Crystal  Symmetry  Method  Atomic volume [A^3/atom]  expt.
In31TiP32  P-43m, no. 215  r²SCAN  26  -
TeSeO4  Ima2, no. 46  r²SCAN  16  TeSeO4 (P1): volume = 15.14 Å³/atom (diffraction)
strontium magnesium tungstate  Fm-3m, no. 225  r²SCAN  12  -
In2Pd  Fm-3m, no. 225  r²SCAN  22  -
W2Ba3O9  R-3c, no. 167  r2SCAN+rVV10  15  volume = 14.80 Å³/atom (diffraction)
PbZr6Mg  P-6m2, no. 187  r²SCAN  23  -
Ga11Nb18Li  C2, no. 5  r²SCAN  17  -
GaIn3P4  I-42m, no. 121  r2SCAN+rVV10  24  -
La2Ni  Pnma  GGA-PBEsol  25  -
Ge3VS8F48  P-1, no. 2  r2SCAN+rVV10  14  -
Hg2Ir2La5  Cmce, no. 64  r²SCAN  29  -
La3Sb5O12  I-43m, no. 217  HSE  18  -
In2RhBa  Cmcm, no. 63  r²SCAN  26  -
nickel niobate  P4_2/mnm, no. 136  r2SCAN+U+rVV10  11  NiNb2O6 (Pbcn): volume = 11.09 Å³/atom (diffraction)
AuLa3Si3  Imm2, no. 44  GGA-PBEsol  24  -
MnNi7Mg24O32  Pm-3m, no. 221  r2SCAN+U  9  -
ZrMnCuS4  Imma, no. 74  r²SCAN  19  -
CrCaSi2O6  C2/c, no. 15  r²SCAN  12  -
Zr5LaN4  C2/m, no. 12  r²SCAN  16  -
Cs4MnF6  R-3c  r2SCANh  23  -
VAlB  Cmcm  r²SCAN  11  -
Sb3TeSe2  P-3m1, no. 164  r2SCAN+D4  30  -
Hg3BeSe4  I-42m  r2SCAN+rVV10  25  -
KAg7P8O28  C2, no. 5  r²SCAN  13  -
Zr15CrO32  P1, no. 1  r2SCAN0  11  -
ZnV3O13P3  P2_1, no. 4  r2SCAN+U  12  -
IrHg3Cu8Si4Te8Se8  C2, no. 5  r2SCAN+rVV10  24  -
SrCu9Si4  I4/mcm  r²SCAN  13  volume = 13.78 Å³/atom (diffraction)
PbSi15F64  P-43m, no. 215  rev-vdW-DF2  16  -
Ti4SiN2  P63/mmc  r²SCAN  12  -
Sc2GeN  P6_3/mmc, no. 194  r2SCAN+rVV10  15  -
InSiS3  P1, no. 1  r²SCAN  24  -